Calculated properties

formula	space group	case	functional	remark	result	expt.
Ag5Si	P-62m	-	GGA-PBEsol	-	DOS within ~0.2 eV of EF 0.337 states/eV per atom	-
Gd2Mn2O7	#12	-	HSE06	-	magnetic moment 1.8 μ_B/atom	-
ordered Y2Si0.5Ge0.5Te	#74	Imma atomic arrangement with 62% mixed pairs	PET-OMAD-S (machine-learned potential)	-	E_f -1.2 eV per atom	-
anti-CdI2-type CW2	-	-	GGA-PBEsol	-	DOS within ~0.2 eV of EF 0.462 states/eV per atom; Fermi velocity averaged over the Fermi surface 6.953 10⁵ m/s; G_Hill 168.1 GPa; polycrystalline Young's modulus (Hill) 431.8 GPa; C11 541.5 GPa; C12 163.6 GPa	CW2 (Fe2N type): Young's modulus 421 GPa
CuZr2Sb3	#115	+1% isotropic strain within the (001) plane	GGA-PBEsol	-	lattice constant a 3.917 angstrom; lattice parameter c 8.478 angstrom; D_calc 7.802 g/cm³; mean distance to the closest neighbouring atom 2.878 angstrom; shortest bond length from Zr to its first coordination sphere 2.932 angstrom; largest Zr–ligand distance in the first coordination shell 3.062 angstrom	unstrained CuZr2Sb3 (P-4m2): a = 3.94 Å (powder X-ray diffraction)
Cd7STe6	#119	-	r²SCAN	-	direction-averaged hole mass mh (harmonic mean) 0.228 m_e	-
ZrTi5AlP2	#38	-	PET-OMAD-S (machine-learned potential)	-	G_Hill 51.84 GPa; polycrystalline Young's modulus (Hill) 137.1 GPa; Poisson's ratio νH in the Hill approximation 0.322; speed of sound (longitudinal, polycrystalline) 6.378 km/s; S-wave velocity of the polycrystalline material 3.266 km/s; ΘD (elastic) 432.9 K	-
Ba2SrPbS4	#10	-	GGA-PBEsol	-	ΘD (elastic) 255.0 K	-
YSc2S3	#164	-	LAK	doubtful: it includes the strain energy of another functional's geometry	E_f -2.0 eV per atom	-
CuZnHgBS4	I-4	-	HSE06	-	average electron effective mass 0.22 m_e	-
Fe2Pt3Ni3	#8	-	r²SCAN	-	lattice constant a 17.00 angstrom; b-axis length 2.678 angstrom; lattice parameter c 4.580 angstrom; D_calc 13.95 g/cm³; mean distance to the closest neighbouring atom 2.521 angstrom; β (conventional cell) 94.68 deg	-
COTe	#160	uniaxially strained by -1% along [11-20]	r²SCAN+D3(BJ)	-	cell volume per atom 27 Å³ per atom	-
Y3Cu2In3	#189	-	SevenNet-l3i5 (machine-learned potential)	-	cell volume per atom 23 Å³ per atom	-
TiMo3Co8	P3m1	-	GGA-PBEsol	-	DOS within ~0.4 eV of EF 1.541 states/eV per atom; spin polarization near EF -2.84 %; max. atomic spin moment ms 0.287 Bohr magnetons	-
Bi3SbSeTe5	Pm	+1% biaxial strain in the (001) plane, other dimensions held	rev-vdW-DF2	-	elastic strain energy 1.766 meV per atom; average in-plane stress (σxx + σyy)/2 (tensile > 0) 0.848 GPa	-
SnHg3Se4	I-42m	+2% uniaxial strain along [100], other dimensions held	HSE06	-	mean distance to the closest neighbouring atom 2.732 angstrom; shortest bond length from Sn to its first coordination sphere 2.899 angstrom; largest Sn–ligand distance in the first coordination shell 2.899 angstrom	-
LaZnSi2	#11	-	BEEF-vdW	-	DOS within ~0.2 eV of EF 0.373 states/eV per atom	-
ordered EuS0.5Te0.5	#26	-	SevenNet-l3i5 (machine-learned potential)	-	cell volume per atom 33 Å³ per atom	-
Pb3Ge2Sn	#119	-	r²SCAN	-	lattice constant a 4.525 angstrom; lattice parameter c 19.91 angstrom; D_calc 7.215 g/cm³; mean distance to the closest neighbouring atom 2.767 angstrom; shortest bond length from Ge to its first coordination sphere 2.708 angstrom; largest Ge–ligand distance in the first coordination shell 2.760 angstrom	-
ordered SnS0.2Se0.6Te0.2	#107	uniaxially strained by +1% along [001]	GGA-PBEsol	-	cell volume per atom 27 Å³ per atom	-
Ca2RuPdZn	#44	-	MACE-MPA-0 (machine-learned potential)	-	E_f -0.3 eV per atom	-
gamma-SeO2	Pmc21	-3% biaxial strain in the (001) plane	HSE06+D3(BJ)	-	computed lowest direct band-gap energy E_dir 5.460 eV	-
AlTe	Fm-3m	-	GGA-PBEsol	-	DOS within ~0.2 eV of EF 0.421 states/eV per atom; Fermi velocity averaged over the Fermi surface 10.41 10⁵ m/s	-
Ti5In4	#139	-	SCAN+rVV10	-	DOS within ~0.2 eV of EF 0.630 states/eV per atom	-
Sn2ReS3Se3	#8	-	r²SCAN+rVV10	-	mean distance between the tin site and the 6 closest atoms 2.674 angstrom	-
NbVN2	#43	-	MS2	-	DOS within ~0.4 eV of EF 0.185 states/eV per atom	-
Bi2Te3 (dibismuth tritelluride)	#164	-2% isotropic strain within the (0001) plane	rev-vdW-DF2	-	direction-averaged hole mass mh (harmonic mean) 0.229 m_e; elastic strain energy 6.431 meV per atom; average in-plane stress (σxx + σyy)/2 (tensile > 0) -1.310 GPa	unstrained Bi2Te3 (R-3m): hole mass 0.2 m_e (300 K)
ScRh4In3	Pmmm	+3% uniaxial strain along [010]	MS-B86bl	-	DOS within ~0.2 eV of EF 0.336 states/eV per atom	-
V6CrRu	Cmmm	at 20 GPa	MS2	-	DOS within ~0.2 eV of EF 0.929 states/eV per atom	-
Pb2SnHgTe4	#10	-	r²SCAN	-	cell volume per atom 33 Å³ per atom	-
Mg2Cd3ZnO6	P2/m	-0.5% uniaxial strain along [010]	PBE0@PBE	-	computed band gap 2.2 eV	-
TiVO4	#26	-0.75% isotropic strain within the (001) plane	HSE03	-	max. atomic spin moment ms 1.030 Bohr magnetons	-